Simulation summary

monoclinic KCuH$_{2}$ (space group C2/m, monoclinic) by DFT-r2SCAN → volume 16 Å³/atom
tetragonal BaWSe$_{4}$ (space group I4$_{1}$/amd, tetragonal), +1% (001) biaxial strain by DFT-r2SCAN → volume 37 Å³/atom
orthorhombic Sr$_{2}$PtO$_{4}$ (space group Cmmm, orthorhombic) by rMS-RPBEl → volume 17 Å³/atom
TiZrSSe3 (space group P1) by rVV10 → volume 24 Å³/atom
rhombohedral BaGa$_{2}$As$_{2}$O$_{7}$ (space group R32, rhombohedral) by DFT-PBEsol → volume 17 Å³/atom
trigonal Li$_{2}$TeI$_{6}$ (space group P-31m, trigonal) by r2SCAN+D3(BJ) → volume 35 Å³/atom
hexagonal Sc$_{2}$SbBi (space group P6$_{3}$/mmc, hexagonal), P = 1.5 GPa by LAK → volume 27 Å³/atom
orthorhombic Zr$_{2}$Zn$_{2}$Sn (space group Cmmm, orthorhombic) by DFT-r2SCAN → volume 19 Å³/atom
10H-SiC (space group P3m1), at 8 GPa by r2SCAN+D4 → volume 10 Å³/atom [experiment: SiC (P3m1) at ambient pressure: volume 10.34 Å³/atom (diffraction)]
tetragonal Rb$_{2}$TaSBr$_{5}$ (space group I4mm, tetragonal) by DFT-r2SCAN → volume 33 Å³/atom
orthorhombic NiB$_{2}$ (space group Pmmn, orthorhombic) by HISS → volume 8 Å³/atom
orthorhombic CsRbPdS$_{2}$ (space group Imm2, orthorhombic) by DFT-PBEsol → volume 27 Å³/atom